formula & space group & method & result & experiment \\
\hline
lanthanum oxysulphate (La$_{2}$O$_{2}$(SO$_{4}$)) & #15 & r2SCAN & a 14.409 Å; unit cell dimension b 4.288 Å; lattice parameter c 8.389 Å; beta 107.05 deg & a = 14.362, b = 4.288, c = 8.391 Å (single crystal, single-crystal diffraction, on the paper's own axes) \\
LuNiC$_{2}$ & #38 & r2SCAN & binding energy per atom relative to free atoms 6.45 eV atom⁻¹ & - \\
orthorhombic osmium diboride & - & PBEsol & bulk modulus K 330 GPa & bulk modulus 365 GPa (X-ray diffraction under pressure) \\
2H-SnS2 & P-3m1 & PBE & average volume per atom 27.6 Å3/atom & - \\